alpha-cadmium arsenide [I4$_{1}$/acd, #142] was studied in PET-OMat (a learned potential that was trained on PBE), at its own relaxed structure and not DFT's, where its cell volume per atom equals 27.2 A^3/atom. When it is measured, the volume is 25.36 Å³/atom (100 K, diffraction).

Within BLYP, CrOCl [Pmmn] (remark: it relaxed far from the starting structure) is found to have an enthalpy of formation of -1.71 eV/atom. In experiments on it, the formation enthalpy is -139 kcal/mol.

Within HSEsol, AlB2-type magnesium diboride is found to have a unit cell dimension a of 3.063 Å and a unit cell dimension c of 3.475 Å. As measured, it has a = 3.086, c = 3.528 Å (powder XRD).

Within RPBE, alpha-As$_{2}$BaZn$_{2}$ [Pnma, #62] is found to have an enthalpy of formation of -0.65 eV/atom.

GeMg$_{2}$Se$_{4}$ [Pnma, #62] was studied in OFR2, where its cell volume per atom equals 23.3 A^3/atom.

Within HSE06, boron carbide (B$_{4}$C) [Cm, #8] is found to have a calculated direct gap E$_{g}$^dir of 4.14 eV. Experimentally, B4C (R-3m) has a band gap of 2.09 eV (boron carbide, exact stoichiometry not stated; later revised value).

antifluorite potassium selenide was studied in HSE06+D3, where its enthalpy of formation equals -1.27 eV/atom. As measured, it has a formation enthalpy of -372.6 kJ/mol.

Within r2SCAN, pyrochlore lanthanum zirconate is found to have a unit cell dimension a of 10.813 Å. Experimentally, La2Zr2O7 (Fd-3m) has a = 10.795 Å (powder XRD at ambient conditions).

Within LAK, α-silver gallium oxide is found to have a unit cell dimension a of 3.034 Å and a unit cell dimension c of 18.854 Å. In experiments on it, a = 2.989, c = 18.523 Å (3-layer polytype, powder XRD).

S$_{3}$SnZr [Pnma, #62] was studied in vdW-DF-cx (remark: without LO-TO splitting), where its ω$_{max}$(Γ) equals 334 cm-1. In experiments on it, the highest zone-centre phonon is 331.5 cm⁻¹ (single crystal, 5 K, Raman).

sinoite (disilicon dinitride oxide) was studied in rVV10, where its unit cell dimension a equals 8.951 Å, its b lattice parameter equals 5.529 Å and its unit cell dimension c equals 4.897 Å. As measured, it has a = 8.891, b = 5.478, c = 4.83 Å (diffraction, on the paper's own axes).

211 MAX phase vanadium aluminum carbide was studied in r²SCANh (remark: without LO-TO splitting), where its ω$_{max}$(Γ) equals 710 cm-1.

Within revPBE, ZnMoO4 [P-1] (remark: of the electrons alone, at long wavelengths) is found to have a refractive index (RI) of 1.87 and an optical anisotropy Δn of 0.0934.

B2 cesium bromide was studied in vdW-DF2, where its zone-center TO phonon frequency equals 68.0 cm-1. Experiment gives it a zone-centre TO phonon of 74 cm⁻¹ (CsCl structure, 300 K, inelastic neutron scattering).

Within r2SCAN, rhombohedral vanadium sesquioxide is found to have a crystal cohesive energy of 6.21 eV/atom. In experiments on V2O3 (R-3c), the cohesive energy is 6.2 eV per atom (heat of atomization of crystalline solid).

wolframite-type MgWO4 [P2/c] was studied in rVV10, where its effective isotropic shear modulus μ equals 62.9 GPa, its orientation-averaged Young's modulus equals 164 GPa, its Poisson coefficient ν in the isotropic approximation equals 0.305, its elastic constant C$_{11}$ equals 215 GPa, its elastic constant C$_{12}$ equals 97.8 GPa and its elastic constant C$_{13}$ equals 97.6 GPa.

eta-Ni$_{3}$Ti was studied in PBE0, where its cell volume per atom equals 11.3 A^3/atom. When Ni3Ti (P63/mmc) is measured, the volume is 11.67 Å³/atom (diffraction).

brucite magnesium hydroxide [P-3m1, #164] was studied in r2SCAN (remark: without LO-TO splitting), where its ω$_{max}$(Γ) equals 3839 cm-1. As measured, it has a highest zone-centre phonon of 3697 cm⁻¹ (brucite, powder, FTIR).

Within PBEsol, alpha-lithium metaborate is found to have an enthalpy of formation of -2.42 eV/atom. When it is measured, the formation enthalpy is -2.6745 eV/atom (298.15 K).

Within PET-OMat (a learned potential that was trained on PBE), at its own relaxed structure and not DFT's, D023 hafnium trialuminide is found to have a cell volume per atom of 17.2 A^3/atom.

TiBr4 [Pa-3] was studied in r2SCAN, where its unit cell dimension a equals 11.478 Å. In the lab, TiBr4 (Pa-3) shows a = 11.3 Å (cubic, X-ray diffraction).

Within PBEsol, β-thorium disilicide is found to have a cell volume per atom of 19.9 A^3/atom. When it is measured, the volume is 19.35 Å³/atom (diffraction).

ceria (CeO$_{2}$) was studied in BLYP, where its enthalpy of formation equals -3.57 eV/atom. When CeO2 (Fm-3m) is measured, the formation enthalpy is -3.7612 eV/atom (cerianite, 298.15 K).

magnesium chromite (MgCr$_{2}$O$_{4}$) [Cmcm, #63] was studied in HSE06, where its effective isotropic shear modulus μ equals 106 GPa, its orientation-averaged Young's modulus equals 270 GPa, its Poisson coefficient ν in the isotropic approximation equals 0.280, its elastic constant C$_{11}$ equals 414 GPa, its elastic constant C$_{12}$ equals 115 GPa and its elastic constant C$_{13}$ equals 73.1 GPa.

Within rev-vdW-DF2, B32 lithium aluminide is found to have an enthalpy of formation of -0.20 eV/atom. In experiments on it, the formation enthalpy is -13 kcal/mol (298 K).

galena (lead sulfide) [Fm-3m, #225] was studied in MS2 (remark: without LO-TO splitting), where its ω$_{max}$(Γ) equals 63 cm-1. Experiment gives it a highest zone-centre phonon of 65.04 cm⁻¹ (300 K, zone-centre TO phonon).

Within r2SCAN, silicon tetraiodide (SiI$_{4}$) [Pa-3, #205] is found to have an enthalpy of formation of -0.43 eV/atom. As measured, SiI4 (Pa-3) has a formation enthalpy of -45.3 kcal/mol (298 K).

Fe$_{2}$Ta [P6$_{3}$/mmc, #194] was studied in r2SCAN, where its cell volume per atom equals 13.5 A^3/atom.

Within rev-vdW-DF2, α-alane (aluminum hydride) is found to have an enthalpy of formation of -0.06 eV/atom. As measured, it has a formation enthalpy of -11.4 kJ/mol (hexagonal, 298 K).

gillespite (BaFeO$_{10}$Si$_{4}$) was studied in MS2, where its effective isotropic shear modulus μ equals 26.7 GPa, its orientation-averaged Young's modulus equals 72.6 GPa, its Poisson coefficient ν in the isotropic approximation equals 0.361, its elastic constant C$_{11}$ equals 158 GPa, its elastic constant C$_{12}$ equals 93.0 GPa and its elastic constant C$_{13}$ equals 58.6 GPa.

monoclinic lithium carbonate was studied in RPBE, where its unit cell dimension a equals 8.455 Å, its b lattice parameter equals 5.070 Å, its unit cell dimension c equals 6.599 Å and its β angle equals 114.19 deg. As measured, it has a = 8.345, b = 4.975, c = 6.16 Å (4 K, neutron powder diffraction, on the paper's own axes).

barium zinc tungstate (Ba$_{2}$ZnWO$_{6}$) [Fm-3m, #225] (using the r²SCAN-relaxed structure) was studied in DD-RSH-CAM with spin-orbit coupling, where its calculated energy gap equals 5.51 eV.